1. NaNiCo₃O₈ [C2/m]: r²SCAN+U electron density-of-states effective mass 12 m_0, effective conduction band density of states (300 K) 1.1e+21 cm⁻³, gap to the next-higher conduction band in the same spin channel 0.16 eV, hole effective mass 4.0 m_0, hole DOS effective mass 10 m_0, valence band effective density of states Nv at 300 K 8.3e+20 cm⁻³
2. filled Ti2Ni-type Zr₄Cu₂O: r²SCAN K0 144 GPa
3. Ba₂Pt₄AgSb₃ [P4̄m2]: r²SCAN ⟨ε2^inter⟩ (800–2500 nm) 19
4. SrBiPtO₆ [P312]: r²SCAN unsigned on-site spin magnetic moment (Pt, w/ SOC) 0.22 μ_B, total spin moment M_spin with spin–orbit coupling (SOC) 0.70 μB per formula unit
5. MgCoP2O7 [P-1]: r²SCAN+U K0 117 GPa
6. Hf2Pd9Al [P4/mmm]: r²SCAN density of states at the Fermi level with spin-orbit coupling 0.22 per eV per atom
7. Pd₃Ag₂Au₃ [Immm]: r²SCAN unscreened Drude ħω_p 5.26 eV, minimum Drude plasma frequency over polarization directions 4.89 eV, localised surface plasmon Q factor (−ε1/ε2) for 633 nm light 0.45, solar-weighted absorptance of an optically thick sample 35 %, VLT (10 nm film) 30 %, spectral width of the indefinite-permittivity range 0.00 eV
8. orpiment (arsenious sulfide): r²SCAN+rVV10 shear modulus 13.9 GPa, Young's modulus 34.2 GPa, Poisson's ratio ν 0.23, crystal density 3.46 g/cm3, modulus of hydrostatic compression 15.2 GPa, universal anisotropy index (5G_V/GR + KV/KR − 6) 4.1 [experimental value: density = 3.49 g/cm³ (orpiment, specific gravity), bulk modulus = 13.3 GPa (monoclinic alpha (orpiment), 300 K, high-pressure powder XRD); As2S3 (amorphous): shear modulus = 6.1 GPa, Poisson's ratio = 0.295; As2S3 (amorphous, glass): Young's modulus = 16 GPa]